Computed values

Calculations on C11H18EuI2N4O3 [P-1, No. 2] with r2SCAN+rVV10 yield a bulk modulus of 15 GPa.
With r2SCAN+rVV10, we obtain for SnInTe3 [P-31m, No. 162] a bulk modulus of 25 GPa.
With r²SCAN, we obtain for SrSnF6 [Fm-3m] a bulk modulus of 52 GPa.
With r2SCAN+rVV10, we obtain for C18H22N4O4 [P-1, No. 2] a bulk modulus of 20 GPa.
Calculations on Ga5Cu2La [Immm, No. 71] with r²SCAN yield a bulk modulus of 88 GPa.
Calculations on Co3Ti2Y [P4/mmm, No. 123] with r²SCAN yield a bulk modulus of 125 GPa.
Calculations on Sr2LaTaO6 [C2/m] with r²SCAN yield a bulk modulus of 134 GPa.
With r²SCAN, we obtain for Pt3IrCa2Si4 [P-4m2, No. 115] a bulk modulus of 151 GPa.
With r²SCAN, we obtain for InHfMg2 [P4/mmm, No. 123] a bulk modulus of 73 GPa.
Calculations on InAuLa6 [I4/mmm, No. 139] with r²SCAN yield a bulk modulus of 39 GPa.
With r²SCAN, we obtain for Sn3MgCa4 [I4/mcm, No. 140] a bulk modulus of 40 GPa.
With r²SCAN, we obtain for ordered Ni3Ge0.75Si0.25 [P4/mmm, No. 123] a bulk modulus of 221 GPa.
Calculations on C20H20N2O8Zn [P-1, No. 2] with r2SCAN+rVV10 yield a bulk modulus of 23 GPa.
With r²SCAN, we obtain for InTe2O5F [C2221] a bulk modulus of 42 GPa.
With r2SCAN+rVV10, we obtain for Sr2Ba2Sb2S [I4/mmm, No. 139] a bulk modulus of 36 GPa.
With r²SCAN, we obtain for Pt3LaSi [P4mm, No. 99] a bulk modulus of 156 GPa.
With r2SCAN+rVV10, we obtain for HgO (mercury monoxide) [P3221, No. 154] a bulk modulus of 46 GPa. Experimentally, HgO (Pnma) has a bulk modulus of 44 GPa (powder, high-pressure X-ray diffraction).
Calculations on ordered RhIn0.8Ga0.2 [P4/mmm, No. 123] with r²SCAN yield a bulk modulus of 178 GPa.
Calculations on Rh2TiSi [I4/mmm] with r²SCAN yield a bulk modulus of 237 GPa.
Calculations on Fe2Ni [Pnma] with r²SCAN yield a bulk modulus of 184 GPa. Experiment gives Fe2Ni (alloy, Fm-3m) a bulk modulus of 101.6 GPa (298 K, adiabatic).
Calculations on V4OF11 [P1, No. 1] with r2SCAN+U yield a bulk modulus of 30 GPa.
Calculations on Ba(SCN)2 (barium thiocyanate) [C2/c, No. 15] with r²SCAN yield a bulk modulus of 19 GPa.
With r²SCAN, we obtain for PdCuSbS3 [P212121, No. 19] a bulk modulus of 55 GPa.
Calculations on SnZnEu [Pnma, No. 62] with r²SCAN yield a bulk modulus of 51 GPa.
With r2SCAN+U, we obtain for Cr2Ca2O5 [Ima2, No. 46] a bulk modulus of 140 GPa.
Calculations on InCo5Sc2B2 [P4/mbm, No. 127] with r²SCAN yield a bulk modulus of 170 GPa.
With r²SCAN, we obtain for NdCoSb2 [P4/nmm] a bulk modulus of 74 GPa.
Calculations on Sr2Pd3Si [R-3m] with r²SCAN yield a bulk modulus of 88 GPa.
Calculations on PtPdMo [Imm2, No. 44] with r²SCAN yield a bulk modulus of 268 GPa.
With r²SCAN, we obtain for SnAgY2 [Amm2, No. 38] a bulk modulus of 68 GPa.
Calculations on FeBiY2O7 [Imma, No. 74] with r2SCAN+U yield a bulk modulus of 172 GPa.
With r²SCAN, we obtain for Hf2ZrZn6 [P6/mmm] a bulk modulus of 120 GPa.